Simulation summary

compound	space group	theory	result	measured
titanium(III) oxide	Fddd, no. 70	r²SCAN+U	compression modulus 150 GPa	Ti2O3 (R-3c): bulk modulus 206 GPa (powder, synchrotron X-ray diffraction in a diamond anvil cell)
LiCuO2	I41/amd, no. 141	r²SCAN+U+rVV10	density 4.75 g/cm^3; energy above the lowest-energy combination of other phases 34 meV/atom	-